Calculated properties

- SnSi2Ge3 (space group Imm2, orthorhombic), -3% uniaxial strain along [010], other dimensions held: GFN1-xTB (tight binding) strain energy E_s 9.224 meV atom⁻¹, uniaxial stress σ (positive in tension) -4.133 GPa
- TiHf3Se2Te6 (space group P3m1, trigonal): rev-vdW-DF2 ΔH_f -0.76 eV atom⁻¹
- table salt, on the lattice of AgCl: r2SCAN average nearest-neighbor distance 2.771 Å, average Na-site bond length (6 nearest neighbors) 2.771 Å
- cubic argentous oxide: PBEsol C11 89.45 GPa, C12 87.30 GPa, C44 -2.07 GPa
- Hf2Ti2NbN5 (space group Cm): PBEsol d_min(N–first shell) 2.088 Å, maximum distance from N to its first-shell neighbors 2.292 Å
- Zn2SSe (space group P-4m2, tetragonal), -2.4% biaxial strain in the (001) plane: PBEsol calculated minimum direct band gap 1.543 eV
- zirconium(IV) chloride (space group P2/c, monoclinic): PET-MAD-S 1.6+D3(BJ) (machine-learned potential) cell volume per atom 27.4 Å^3/atom [experiment: volume 27.82 Å³/atom (diffraction)]
- Li4NbO4 (space group I4/m): MS2 (remark: doubtful: it includes the strain energy of another functional's geometry) ΔH_f -2.28 eV atom⁻¹